When Ga4NP2As (P3m1) is calculated with WC, the E$_f$ is -0.25 eV/atom.
When BaSc4Ga5 (P4/mmm) is calculated with AM05 (remark: doubtful), the density of electronic states g(E) within roughly 0.2 eV on either side of the Fermi level is 0.558 states/eV per atom.
We ran DFT-PBEsol on RhRu$_5$ (C2/m, No. 12) ((001)-plane biaxial strain: -1.2%) and found that its mean atomic volume is 13.1 Å^3/atom.
When CdMgS$_2$ (P3m1, No. 156) (+2% biaxial strain in (10-10), no Poisson relaxation) is calculated with DFT (LDA), the hole effective mass m$_h$* harmonically averaged over directions is 0.482 mₑ, the E(ε) − E(0) is 7.812 meV/atom and the mean in-plane normal stress in the tension-positive convention is 2.621 GPa.
When C$_5$H$_{13}$Cl$_3$N$_2$Zn (P2$_1$, No. 4) (at p = 6 GPa) is calculated with HSE06+D3, the cell parameter a is 6.205 angstrom, the b lattice parameter is 7.517 angstrom, the cell length c is 9.274 angstrom, the density is 2.162 g cm⁻³, the mean nearest-neighbour (NN) spacing is 1.236 angstrom and the minimum first-shell distance around N is 1.020 angstrom. In the lab, C5H13Cl3N2Zn (P21) shows a = 7.038, b = 8.117, c = 9.754 Å (293 K, X-ray diffraction, on the paper's own axes).
We ran DFT (r2SCAN) on Cu10AlSn (P-62m) and found that its reflectance at 589 nm is 76.20 %, its extinction coefficient k at 589 nm is 3.783, its refractive index at 193 nm is 1.222 and its extinction coefficient k at 193 nm is 1.854.
When Li$_9$NSe$_3$ (Pm-3m, No. 221) is calculated with DFT (r2SCAN), the E$_f$ is -1.16 eV/atom.
We ran DFT (r2SCAN) on Bi$_2$KTlZn$_2$ (P-3m1, No. 164) and found that its density of electronic states g(E) within roughly 0.2 eV on either side of the Fermi level is 0.070 states/eV per atom.
When MgMnSn (P4/nmm, No. 129) (FM state) is calculated with DFT (r2SCAN), the density of electronic states g(E) within roughly 0.4 eV on either side of the Fermi level is 0.473 states/eV per atom, the spin polarisation near the Fermi level is -20.53 % and the maximum site-projected spin moment is 3.499 μB.
When GeHgSe (Pmn2$_1$, No. 31) (+3.6% biaxial strain in (001), no Poisson relaxation) is calculated with DFT-PBEsol, the mean nearest-neighbour (NN) spacing is 2.765 angstrom and the first-shell Ge bond distance (max.) is 3.088 angstrom.
We ran DFT-PBEsol on Co$_2$GeNi$_2$Si (P4mm, No. 99) and found that its density of electronic states g(E) within roughly 0.2 eV on either side of the Fermi level is 1.179 states/eV per atom, its spin polarisation near the Fermi level is -37.51 %, its G$_H$ is 49.76 GPa, its Hill-averaged Young's modulus is 138.1 GPa, its elastic tensor component C$_{11}$ is 231.7 GPa and its elastic tensor component C$_{12}$ is 200.9 GPa.
When S$_3$Se$_5$Zr$_4$ (Pm, No. 6) is calculated with HSE06+D3(BJ), the mean atomic volume is 23.3 Å^3/atom.